Within DFT-PBEsol, Sc6Sn2O (P-3m1) is found to have a resistivity ρ at 300 K of 64 uOhm cm.

Zr2C (dizirconium carbide) (#227) (in the unit cell of Ti2C) was studied in DFT-PBEsol, where its resistivity ρ at 300 K equals 23 uOhm cm.

Within DFT (r2SCAN), Ta3Al2Si4 (#5) is found to have a resistivity ρ at 300 K of 12 uOhm cm.

fluorite-type lutetium dihydride (#225) (+3% shear deformation between [001] and [110]) was studied in DFT (r2SCAN), where its resistivity ρ at 300 K equals 14 uOhm cm. In experiments on unstrained LuH2 (cubic fluorite, Fm-3m), the resistivity is 9.3 μΩ cm (295 K, four-probe resistivity).

ZrVRu2 (#225) was studied in DFT (r2SCAN), where its resistivity ρ at 300 K equals 63 uOhm cm.

Within DFT-PBEsol, MgNi2Ga (#194) is found to have a resistivity ρ at 300 K of 10 uOhm cm.

LuAg2In (#225) was studied in DFT (r2SCAN), where its resistivity ρ at 300 K equals 18 uOhm cm.

Within DFT-PBEsol, ordered WNbSi1.5Ge0.5 (#6) is found to have a resistivity ρ at 300 K of 27 uOhm cm.

Within DFT (r2SCAN), BaZnSi3 (#107) is found to have a resistivity ρ at 300 K of 21 uOhm cm.

Hf4C3N (#221) was studied in DFT (r2SCAN), where its resistivity ρ at 300 K equals 14 uOhm cm.

GaRh3 (#139) was studied in DFT-PBEsol, where its resistivity ρ at 300 K equals 31 uOhm cm.

CaCuGeSi2 (#107) was studied in DFT (r2SCAN), where its resistivity ρ at 300 K equals 20 uOhm cm.

ZrVC (#12) was studied in DFT-PBEsol, where its resistivity ρ at 300 K equals 39 uOhm cm.

Within DFT (r2SCAN), MgHf2B6 (#191) is found to have a resistivity ρ at 300 K of 9 uOhm cm.

Within DFT (r2SCAN), Rh2ZnB2 (#139) is found to have a resistivity ρ at 300 K of 12 uOhm cm.

Within DFT (r2SCAN), CaScPt2Zn (I-4m2) is found to have a resistivity ρ at 300 K of 19 uOhm cm.

Within DFT-PBEsol, HfV2C3 (#164) is found to have a resistivity ρ at 300 K of 63 uOhm cm.

Li2AuIn (F-43m) was studied in DFT-PBEsol, where its resistivity ρ at 300 K equals 9 uOhm cm.

Within DFT (r2SCAN), Sc2SbSe (#123) is found to have a resistivity ρ at 300 K of 35 uOhm cm.

Within DFT-PBEsol, Ti2RhN (#166) is found to have a resistivity ρ at 300 K of 31 uOhm cm.

Within DFT-PBEsol, AlB2-type magnesium diboride (remark: doubtful) is found to have a resistivity ρ at 300 K of 6 uOhm cm. In the lab, it shows a resistivity of 9.6 μΩ cm (polycrystal, 300 K).

PtRh (#123) was studied in DFT (r2SCAN), where its resistivity ρ at 300 K equals 7 uOhm cm.

Within DFT (r2SCAN), Au5Cu3 (#123) is found to have a resistivity ρ at 300 K of 4 uOhm cm.

Hf2CSe (#166) was studied in DFT-PBEsol, where its resistivity ρ at 300 K equals 34 uOhm cm.

HfZrW4 (F-43m) was studied in DFT (r2SCAN), where its resistivity ρ at 300 K equals 11 uOhm cm.

Within DFT-PBEsol, TaIr2Cu (#139) is found to have a resistivity ρ at 300 K of 12 uOhm cm.

Within DFT-PBEsol, BaCu2Ga (#166) is found to have a resistivity ρ at 300 K of 24 uOhm cm.

ZrVInC (P-3m1) was studied in DFT-PBEsol, where its resistivity ρ at 300 K equals 49 uOhm cm.

Ag2IrNiCu2Al2 (#115) was studied in DFT-PBEsol, where its resistivity ρ at 300 K equals 9 uOhm cm.

Within DFT (r2SCAN), D022 MoNi3 (#139) is found to have a resistivity ρ at 300 K of 20 uOhm cm.

MgHfRh4Zn2 (#123) was studied in DFT-PBEsol, where its resistivity ρ at 300 K equals 9 uOhm cm.

Within DFT-PBEsol, SrLaPt2Ga2 (#164) is found to have a resistivity ρ at 300 K of 28 uOhm cm.